Computed values

| crystal | space group | functional | result | lab value |
|---|---|---|---|---|
| Sr2CuGeSi2 | Fmmm | r2SCAN | stiffness coefficient c11 166 GPa; stiffness coefficient c12 22.0 GPa; stiffness coefficient c13 31.8 GPa; stiffness coefficient c22 107 GPa; stiffness coefficient c23 20.0 GPa; stiffness coefficient c33 169 GPa | - |
| Zn2GeAs3 | Cc | r2SCAN | average volume per atom 22 Å3/atom | - |
| Hf2TaGe6 | C222 | r2SCAN | Re(ε) at 633 nm 4.5; imaginary part of the dielectric constant at a wavelength of 633 nm 31 | - |
| Zn7Mo6O24 | P-1 | r2SCAN+U | stiffness coefficient c24 5.8 GPa; stiffness coefficient c25 -1.3 GPa; stiffness coefficient c26 4.1 GPa; stiffness coefficient c34 8.9 GPa; stiffness coefficient c35 -3.7 GPa; stiffness coefficient c36 9.4 GPa | - |
| Y4RuSn | C2/c | r2SCAN | spin contribution to the total magnetic moment with SOC 0.57 μB per formula unit | - |
| LaMg6Ag6 | Immm | r2SCAN | ε_2^inter(3 eV) 5.5; ε_2^inter(5 eV) 3.9 | - |
| TlZnInCl6 | P312 | r2SCAN+rVV10 | E_hull 27 meV/atom; cohesive energy (E_coh) 3.00 eV atom⁻¹; crystal density 3.95 g/cm3; formation enthalpy with spin-orbit coupling -1.362 eV atom⁻¹ | - |
| Zr3RuGa3 | C2/m | r2SCAN | minimum ruthenium–gallium bond distance d_min 2.42 Å; d_NN(Ga–Ga) 2.48 Å; minimum zirconium–gallium bond distance d_min 2.80 Å | - |
| La2Co3 | Cmce | r2SCAN | average volume per atom 20 Å3/atom | volume = 19.59 Å³/atom (diffraction) |
| Cs3NaAg2P2 | Pm | r2SCAN+rVV10 | CBM effective mass 0.47 m_0 | - |
| Cs2(N3)Br | P4/mbm | r2SCAN+rVV10 | magnitude of C_Q(Br) 4.44 MHz; highest-frequency Br NQR line 2.23 MHz | - |
| La2Cu3Zn5 | Ibam | r2SCAN | average atomic basin volume of lanthanum from Bader analysis 22.4 Å^3; average atomic basin volume of copper from Bader analysis 16.9 Å^3; average atomic basin volume of zinc from Bader analysis 17.3 Å^3 | - |
| BaSrNi | C2/m | r2SCAN+rVV10 | magnetization M 0.0 Bohr magnetons per atom | - |
| K4CdZnGe2 | C2/m | r2SCAN | per-atom electron population of the occupied Ge(4s) states 1.7; occupied Ge 4s band centre relative to the VBM -7.51 eV; per-atom electron population of the occupied Ge(4p) states 4.0; occupied Ge 4p band centre relative to the VBM -1.28 eV | - |
| Rb2InPuO6 | Fm-3m | r2SCAN | CBM effective mass 4.70 m_0 | - |
| C10H8Cl2HgN2S2 | C2/c | r2SCAN+rVV10 | mean atoms-in-molecules (AIM) charge on N -1.32 e; mean atoms-in-molecules (AIM) charge on H 0.10 e; mean atoms-in-molecules (AIM) charge on Hg 0.89 e; mean atoms-in-molecules (AIM) charge on C 0.18 e; mean atoms-in-molecules (AIM) charge on S 0.12 e; mean atoms-in-molecules (AIM) charge on Cl -0.56 e | - |